Simulation summary

Within r2SCAN+rVV10, cubic V4N in Pm-3m, No. 221 is found to have a volume per atom of 11.9 A^3/atom.

Li2RhGa in F-43m (+2.4% biaxial strain in the (001) plane) was studied in HSE06 (remark: doubtful), where its strain-induced change in total energy equals 2.289 meV per atom.

orthorhombic Cd3Be2Se4Te in Imm2, No. 44 was studied in r2SCAN+D3(BJ)-ATM+SOC, where its formation energy per atom equals -0.68 eV/atom.

monoclinic C6H8Cl2N2Ni in P2/c, No. 13 was studied in HSE06 (remark: doubtful: it includes the strain energy of another functional's geometry), where its formation energy per atom equals -0.29 eV/atom.

W8Pt in I4/mmm (at 12 GPa) was studied in EAM (force field), where its volume per atom equals 15.4 A^3/atom.

Within r²SCAN, YScN2 in R-3m (remark: without LO-TO splitting) is found to have a highest-frequency Γ mode without LO–TO splitting of 604 cm^-1.

hexagonal Pd2Sn in P63/mmc, No. 194 was studied in PBEsol, where its volume per atom equals 16.4 A^3/atom.

Within HSE06+D3, trigonal Ga6Al2Se5S3 in P3m1, No. 156 (at 1 GPa) is found to have a theoretical bandgap of 1.73 eV.

Within HSE06, LiNbO3-type ZnGeO3 in R3c, No. 161 (-2.4% biaxial strain in the (11-20) plane, other dimensions held) is found to have a theoretical bandgap of 4.22 eV.

Within PBEsol, Fe2Co3Ga in P-3m1 (+2% biaxial strain in the (0001) plane) is found to have an ε⊥ (normal to the (0001) plane) of -1.007 %.

monoclinic In4AlAs5 in Cm, No. 8 (+1.5% biaxial strain in the (100) plane) was studied in HSE06, where its distance from indium to the furthest atom in its first coordination sphere equals 2.675 Å and its ε⊥ (normal to the (100) plane) equals -1.023 %.

Within r2SCAN+rVV10, hexagonal Y3PdNiCuSi3 in P-6, No. 174 (+2.4% biaxial strain in the (0001) plane) is found to have a volume per atom of 18.0 A^3/atom.

Cr3Si-type Mo3Pt (+2% biaxial strain in the (001) plane) was studied in MACE-MPA-0 (machine-learned potential), where its volume per atom equals 16.1 A^3/atom. When unstrained Mo3Pt (Pm-3n) is measured, the volume is 15.50 Å³/atom (diffraction).

Within r²SCAN, monoclinic Al2Ti2O7 in C2/m, No. 12 is found to have a volume per atom of 11.4 A^3/atom.

orthorhombic Hf3Pt2NiSi3 in Imm2, No. 44 was studied in PET-OMat-S (machine-learned potential), where its lowest zone-center optical phonon frequency (negative if imaginary) equals 87.44 cm^-1.

CaMgYTaO6 in F-43m was studied in MS2, where its electron effective mass m* equals 1.21 m_e.

monoclinic BaSrNb4O12 in P2/m, No. 10 was studied in BEEF-vdW (remark: doubtful), where its direction-averaged hole mass mh (harmonic mean) equals 1.866 m_e.

Within r²SCAN, rock salt TiC (+1% uniaxial strain along [110]) is found to have a mass per unit volume of 4.861 g/cm^3, an average nearest-neighbor distance of 2.162 Å, a shortest C–neighbor distance in the first coordination shell of 2.162 Å, a distance from carbon to the furthest atom in its first coordination sphere of 2.175 Å and a mean transverse normal strain of -0.212 %. In experiments on unstrained TiC (cubic, Fm-3m), the density is 4.93 g/cm³ (293 K).

Within LAK, triclinic MnSeSN3Cl2 in P-1, No. 2 is found to have a magnetic moment per atom of 0.25 μB per atom.

Within BLYP, trigonal Re2Co3Zn in P-3m1, No. 164 is found to have an electronic density of states near the Fermi level (within about 0.4 eV) of 1.217 states/eV per atom, a spin polarisation near the Fermi level of -23.25 % and a largest single-site spin moment (m_max) of 1.286 Bohr magnetons.

orthorhombic MnFe2B4 in Immm, No. 71 was studied in HSE06 (remark: doubtful: it includes the strain energy of another functional's geometry), where its formation energy per atom equals -0.03 eV/atom.

VAu2 in Cmcm (-1.5% uniaxial strain along [100]) was studied in r²SCAN, where its magnetic moment per atom equals 0.00 μB per atom.

C10H10FeN4O10 in P-1 (at 1.5 GPa) was studied in r²SCAN, where its largest single-site spin moment (m_max) equals 3.559 Bohr magnetons.

hexagonal Gd2O3 in P63/mmc, No. 194 was studied in BEEF-vdW, where its magnetic moment per atom equals 2.80 μB per atom.